DFT results

FeMnB (#63), (111) face | r²SCAN | work function 4.74 eV
FeLaCaO4 (#129) | HSE | largest atomic moment 3.84 μB | magnetisation 0.00 T | lead of parallel spins over the best other order -214 meV per magnetic atom
W3Al2N6 (#182) | HSE | calculated least direct gap 1.94 eV
Ni2Y2O5 (#4) | r²SCAN+U | formation energy -2.52 eV per atom
silica (#5) | r²SCAN+rVV10 | magnetic moment 0.00 μB per atom
WFeSrBaO6 (#8) | r²SCAN+U | calculated band gap 1.57 eV
iron mononitride (#131) | r²SCAN | largest atomic moment 2.64 μB | magnetisation 0.00 T | size of the spin polarisation at Fermi level 0.00 % | lead of parallel spins over the best other order -18 meV per magnetic atom
Au5BO4 (P2/c) | r²SCAN+rVV10 | density 12.55 g/cm³ | energy above competing phases 76 meV/atom | cohesive energy 4.32 eV/atom | states at Fermi level 0.11 per eV per atom
CoAgF5 (#15) | r²SCAN+U+rVV10 | shear modulus 19 GPa | Young's modulus 50 GPa
Bi2Ba2OSe4 (#11) | r²SCAN+rVV10 | volume 28.8 Å³ per atom
InCuBa2S4 (#4) | r²SCAN | formation energy -1.47 eV per atom
Fe2CuTlSe2S2 (#119) | r²SCAN | lead of parallel spins over the best other order -418 meV per magnetic atom
Y2Ge (Imma) | r²SCAN | density 5.28 g/cm³ | energy above competing phases 41 meV/atom | cohesive energy 4.82 eV/atom | states at Fermi level 0.57 per eV per atom
CoFe4B2P (#140) | r²SCAN | formation energy -0.26 eV per atom
LaCaO2 (#164) | r²SCAN | density 5.66 g/cm³ | energy above competing phases 35 meV/atom | cohesive energy 6.03 eV/atom | states at Fermi level 0.26 per eV per atom
V3Sn (Cmcm) | r²SCAN | volume 15.5 Å³ per atom; vs experiment: V3Sn (Pm-3n): volume 15.44 Å³/atom (diffraction)